Within DFT-r2SCAN, Sn_Sb (site 2 of 2) in Mg2NaCsSb2 (P4mm) (site fraction 1/8) is found to have a lattice constant a of 4.717 Å, a lattice constant c of 9.373 Å, a mean distance from the doped site to its 4 nearest neighbours of 2.915 Å and a change in volume per atom of 0.183 %.

Within DFT-PBEsol, FeMn5 (Cmmm) (remark: doubtful) is found to have a lattice constant a of 3.492 Å, a lattice constant b of 10.57 Å, a lattice constant c of 3.436 Å, a density of 8.653 g/cm³, a mean distance to the nearest neighbour of 2.435 Å and a shortest distance between two atoms of 2.429 Å.

cubic perovskite FeSrO3 was studied in DFT-PBEsol, where its lattice constant a equals 3.783 Å. In the lab, FeSrO3 (Pm-3m) shows a = 3.85 Å.

Pd substituting for Pt in CoPt3Se8 (R-3m) (8.33% Pd) was studied in r2SCAN+rVV10, where its lattice constant a equals 7.305 Å, its lattice constant c equals 16.61 Å, its mean distance from the doped site to its 6 nearest neighbours equals 2.504 Å and its change in volume per atom equals 0.164 %.